Calculated properties

When Ni2In3 (P-3m1) is measured, the formation enthalpy is -104 kJ/mol (at 298 K).
Task: estimate the GGA-PBEsol result for Ni2In3 (space group P-3m1).
Answer: formation energy from the elements -0.21 eV/atom

Q: What does GGA-PBE give for Ho₃Fe₂Rh₂Ge₄ (space group Immm, No. 71)?
A: The formation energy from the elements is -0.63 eV/atom.